Calculated properties

Ga2 Se1 Te1 in P6̄m2 (-1.2% biaxial strain in the (0001) plane) was studied in GW (G0W0 from PBE), where its calculated Eg (direct) equals 1.087 eV. Experimentally, GaTe0.5Se0.5 (alloy, monoclinic, C2/m) has a band gap of 1.8 eV (nanostructure, photoluminescence).

Within PBE+D3(BJ), rock-salt calcium sulfide (at 6 GPa) is found to have a calculated Eg (direct) of 2.934 eV. In the lab, CaS (NaCl type, Fm-3m) at ambient pressure shows a smallest direct gap of 5.34 eV (single crystal, 2 K, direct gap at X point).